DFT results

r²SCAN+D3(BJ) run on ZrNb2Se4Te2 (P3m1, no. 156) (remark: without LO-TO splitting) finished: highest phonon wavenumber at q = 0 (without LO–TO splitting) = 290 cm⁻¹
PET-OMAD-S (machine-learned potential) run on ordered BeAs0.5P3.5 (P1, no. 1) finished: E_form = -0.11 eV/atom
SevenNet-0 (machine-learned potential) run on Zr4VCr3Ge4 (C2/m, no. 12) finished: modulus of rigidity (Hill average) = 43.96 GPa, Hill-averaged Young's modulus = 120.5 GPa, highest zone-center phonon frequency of the computed cell = 306.7 cm⁻¹, ν_VRH = 0.370, longitudinal wave speed cL in a polycrystal = 5.440 km/s, transverse sound velocity vt of the polycrystalline aggregate = 2.467 km/s
MACE-MPA-0 (machine-learned potential) run on AuBO2 (I-42d, no. 122) finished: E_form = -1.07 eV/atom
PBEsol run on NbAu5 (Cmmm, no. 65) finished: bulk elastic modulus = 179 GPa
PBEsol+D3(BJ) run on RbCdSb (P63/mmc, no. 194) finished: E_form = -0.33 eV/atom
PET-OMat-S (machine-learned potential) run on LaAl2In3Te6 (Cm) finished: cell volume per atom = 32.2 Å^3/atom
LDA run on InTe (Fm-3m, no. 225), ε_biax = +2.4% in the (111) plane finished: cell volume per atom = 28.6 Å^3/atom [observed: unstrained InTe (Fm-3m): volume = 29.22 Å³/atom (diffraction)]